Simulation summary

compound; symmetry; system; theory; remark; result; experiment
GeSi₇; Cm; -; LC-ωPBE; -; computed band gap 5.28 eV; -
Na₂HgCl₄; Cmmm; -; GW (G0W0@HSE06); -; computed E_g^dir 5.136 eV; -
Ga₂AlP₃; P3m1; +2% equibiaxial strain in (0001), other strain components zero; CHGNet 0.3.0 (machine-learned potential); -; "E_strain 8.609 meV/atom; mean in-plane normal stress in the tension-positive convention 3.127 GPa"; -
Cs₂MoOF₅; I4mm; -2.4% (001) biaxial strain; mBJ; -; net magnetization 0.11 μ_B/atom; -
BeZnGe₂Bi₄; I4̄; -; GGA-PBEsol; -; formation energy 0.23 eV atom⁻¹; -
Hf3Si; Pm-3m; -; GGA-PBEsol; -; electrical resistivity at 300 K 40.4 μΩ·cm; -
alpha-SnS; Pnma; at 3 GPa; optB86b-vdW; -; V/N 22.7 Å^3/atom; SnS (Pnma) at ambient pressure: volume 24.19 Å³/atom (diffraction)
Sc2InAl2N5; C2/m; -; vdW-DF-cx; -; V/N 10.4 Å^3/atom; -
MgHfAu₂; Fm3̄m; -; r²SCAN; -; "density 13.56 g/cm^3; mean NN distance 2.874 Å; cell parameter a 6.637 Å; mean Au-site bond distance (CN = 8) 2.874 Å"; -
SrRu₂O₆; P3̄1m; under +1.5% shear between [11̄00] and [0001]; r²SCAN; -; lowest ω_opt(Γ) (< 0 if imaginary) 103.2 cm⁻¹; -
AuBiO₄; I4̄; -; HLE16; doubtful; hole effective mass (harmonic mean over directions) 2.850 m₀; -
Ba₂SrSnSe₃S; Pm; -; r²SCAN; -; formation energy -1.87 eV atom⁻¹; -
Fr₆O₂IBr; P6̄m2; -; r²SCAN; -; "cell parameter a 8.194 Å; length of lattice vector c 7.267 Å; density 6.197 g/cm^3; mean NN distance 3.129 Å"; -
Ti₆AgTe₂; P6̄2m; -; r²SCAN; -; V/N 18.4 Å^3/atom; -
BiMoN₃; Cmcm; -1% (001) biaxial strain; GGA-PBEsol; -; "E_strain 2.307 meV/atom; mean in-plane normal stress in the tension-positive convention -2.709 GPa"; -
ZrNb₂Si₂; P4/mbm; -; PET-OMAD-S (machine-learned potential); without LO-TO splitting; ω_max(Γ) 438 cm⁻¹; -
RbLiCdSe₂; I4̄m2; -; DFT-LDA; -; effective mass of electrons 0.16 m₀; -
Ti2NbIn; P4/mmm; -; SOGGA11; -; formation energy -0.16 eV atom⁻¹; -
Mg3ZnGa2Al3; P-62m; -; r²SCAN; -; V/N 17.9 Å^3/atom; -
Li₂ZnScInSe₄S; Cm; -; GGA-PBEsol; -; bulk elastic modulus 39 GPa; -
Pd₆AgAu₃In₂; Cm; -; GGA-PBEsol; -; "density 13.52 g/cm^3; mean NN distance 2.765 Å; cell parameter a 8.370 Å; cell length b 7.453 Å; length of lattice vector c 6.518 Å; lattice parameter β (conventional cell) 108.8 degrees"; -
Al₂In₂PAsSb₂; Cm; ε_[100] = -0.5%, uniaxial; r²SCAN; -; V/N 27.9 Å^3/atom; -
CsVOBr₃Cl; P1; at the lattice parameters of RbVOBr₃Cl; rVV10; -; lowest ω_opt(Γ) (< 0 if imaginary) 60.01 cm⁻¹; -
monoclinic Sc₂O₃; -; ε_[001] = +1.5%, uniaxial; r²SCAN; -; "cell parameter a 13.17 Å; cell length b 3.188 Å; length of lattice vector c 8.116 Å; density 4.106 g/cm^3; mean NN distance 2.071 Å; distance from oxygen to the closest atom in its first coordination shell 2.034 Å"; unstrained Sc2O3 (monoclinic, C2/m): density 4.163 g/cm³
HfTe₂; P6₃mc; at 6 GPa; HSE06+D3(BJ); -; computed band gap 0.00 eV; -
SnGe₅Si₂; Amm2; -; HISS; -; V/N 23.1 Å^3/atom; -
Ga₂TeSe; P6̄m2; ε_[112̄0] = +1.2%, uniaxial; vdW-DF2; -; "E_strain 0.687 meV/atom; σ (uniaxial, tension positive) 0.630 GPa"; -
ZrZn₅; Cmmm; -; HSE; -; Debye temperature from elastic constants 350.7 K; -
Nb₂Al; I4/mmm; -; r²SCAN; -; "density 6.762 g/cm^3; mean NN distance 2.844 Å; cell parameter a 3.449 Å; length of lattice vector c 8.786 Å; mean Nb-site bond distance (CN = 14) 3.029 Å"; Nb2Al (P42/mnm): density 6.895 g/cm³ (X-ray)
Cd₆Se₄TeS; Cm; -; r²SCAN; -; formation energy -0.73 eV atom⁻¹; -
Sr₄ZnMg; P4/mmm; -; SG4; -; formation energy -0.05 eV atom⁻¹; -
Ag₅Zn; Pmmm; -; MACE-MPA-0 (machine-learned potential); -; V/N 17.5 Å^3/atom; -